First-principles data

The (010) facet of InSn (C2/m, monoclinic) (9.9 Å slab) was studied in optB88-vdW, where its workfunction equals 4.13 eV.

Within optB88-vdW, a neutral Ta vacancy in TaWSSe3 (P3m1) (24-atom cell, from the pure elements) is found to have a defect formation energy of 4.17 eV.

Within SevenNet-l3i5 (machine-learned potential), the (100) surface of Ga4AlP5 (Imm2) (3.9 Å film) is found to have a specific surface energy of 0.62 J m-2.

The (100) facet of NbW (Cmmm, orthorhombic) (11.2 Å slab) was studied in PBEsol, where its specific surface energy equals 3.68 J m-2.

Within PBEsol, a (110)-oriented film of OZn (approximately 9 Å thick, with Mg on the outermost Zn sites) is found to have an average distance from each atom to its closest neighbor of 2.031 Å, an out-of-plane distance between the outermost atoms of 7.492 Å and a minimum distance d_min from a substitution site to any atom in the rest of the slab of 1.976 Å.

Within PET-OMat-S (machine-learned potential), the (100) facet of CoNi2Si6 (Immm, orthorhombic) (5.7 Å slab) is found to have a specific surface energy of 1.45 J m-2.

Within PET-OMAD-S (machine-learned potential), Ga substituting for Sn in Cu2ZnSnS4 (I-42m) (1 in 4) is found to have a substitutional energy of -0.78 eV.

Within PBE, the (100) facet of alpha-H2Mg (11.3 Å slab) is found to have an electron affinity (EA) of 2.79 eV.

When Pd (fcc, Fm-3m) is measured, the mean surface energy is 2.1 J/m². The (001) facet of Pd (5.9 Å slab) was studied in r²SCAN+SOC, where its specific surface energy equals 1.75 J m-2.

The (11-20) facet of hexagonal MoP (9.6 Å slab) was studied in PBE, where its workfunction equals 4.43 eV.

Within PBE, the (11-20) facet of AsBiInSb (R3m, rhombohedral) (6.2 Å slab) is found to have a workfunction of 4.03 eV.

Within r²SCAN+D3(BJ), a two-dimensional structure of ordered GaTe0.25Se0.75 (Cm, monoclinic) (2-layer) is found to have an average distance from each atom to its closest neighbor of 2.467 Å, an out-of-plane distance between the outermost atoms of 13.10 Å and an average interlayer spacing of 7.994 Å.

AgH4LiN2 (Fdd2, orthorhombic) was studied in r2SCAN (remark: doubtful: it includes the strain energy of another functional's geometry), where its heat of formation equals -0.21 eV per atom.

The (001) facet of BaHfLa2O6 (P21/c, monoclinic) (4.4 Å slab) was studied in PBEsol, where its electron affinity (EA) equals 1.44 eV.

Experiment gives SSeSn (alloy, P-3m1) a band gap of 1.59 eV (nanostructure, diffuse reflectance). Within PBE+D3(BJ), Janus SSeSn is found to have a calculated band gap of 0.75 eV.

Within PBE, the (11-20) facet of ordered Sr0.5Ca0.5O (P-6m2, hexagonal) (5.1 Å slab) (remark: doubtful: it includes the strain energy of another functional's geometry) is found to have a specific surface energy of 1.16 J m-2.

Neutral Va_Sc (site 4 of 4) in In2N7Sc4Y (Cm, monoclinic) (28-site supercell) was studied in PBEsol, where its average outward displacement of the defect's nearest neighbors equals 0.176 Å and its largest displacement of a host atom equals 0.212 Å.

Within HSE06@PBE, the (11-20) facet of B2NP (P3m1, trigonal) (8.7 Å slab) is found to have an ionization energy of 5.08 eV.

Within PBE+D3(BJ), a two-dimensional structure of PtSSe3Sn (Pm, monoclinic) (4-layer) (remark: doubtful: the gap is so narrow that the bands may be inverted) is found to have a harmonic mean of the directional hole effective masses of 0.575 m₀.

Within rigid-ion Morse (force field), BaO9SnSr2Ti2 (P3m1, trigonal) is found to have a Debye temperature ΘD from the average sound velocity of 560.7 K.

Within PBE+D3(BJ), a two-dimensional structure of SbScSeTe2 (R3m, rhombohedral) (1-layer-thick film) is found to have a heat of formation of -0.67 eV per atom.

Within PBEsol, a neutral As-on-In antisite in a sheet of LuInAsCl (36-atom cell) (remark: doubtful) is found to have an electron affinity (EA) of 3.40 eV.

Within r2SCAN, the (11-20) facet of CoNiPd (P3m1, trigonal) (6.5 Å slab) is found to have a magnetic moment per atom of 1.05 Bohr magnetons per atom.

CsSnIBr2 (P4/mmm) was studied in PBEsol, where its atomic volume equals 41.3 Å³ per atom.

Experiment gives Cr2Te3 (P-31c) a net moment of 0.8 μB/atom (from magnetisation measurements). Cr2Te3 (R-3, rhombohedral) was studied in PBEsol, where its magnetic moment per atom equals 1.21 Bohr magnetons per atom.

Li2NbO6Ta (Fm-3m, cubic) was studied in LDA, where its atomic volume equals 11.8 Å³ per atom.

Within r2SCAN, Hf_Ti in AlCTi3 (Pm-3m, cubic) (sublattice concentration 1/24) (remark: doubtful: it includes the strain energy of another functional's geometry) is found to have a substitutional energy of 0.34 eV.

Within PBEsol, Bi_Mo (next to 4 S and 2 Se) in a sheet of MoSSe (8.33% Bi-doped) is found to have an electron affinity (EA) of 5.25 eV.

BiBrO4Sc2 (P4/mmm, tetragonal) was studied in PBEsol, where its harmonic mean of the directional hole effective masses equals 1.228 m₀, its modulus of rigidity (Hill average) equals 23.07 GPa, its isotropic Young's modulus in the Voigt–Reuss–Hill (VRH) scheme equals 64.34 GPa, its c11 equals 163.3 GPa and its c12 equals 90.11 GPa.

Within HSE06@PBE, Cl8Cs4HgZn (Pm, monoclinic) is found to have a calculated band gap of 4.52 eV.

Within SevenNet-l3i5 (machine-learned potential), Na2OS5Ta2 (I4/mmm, tetragonal) (remark: doubtful: the cell and its end members may not have kept one structure) is found to have a ΔE_mix vs. Pm-3m NaTaO3 and Pm-3m NaTaS3 of 18.81 meV per atom.

As2Ba3P3Pd6Sb (Cm, monoclinic) was studied in PBEsol, where its heat of formation equals -0.78 eV per atom.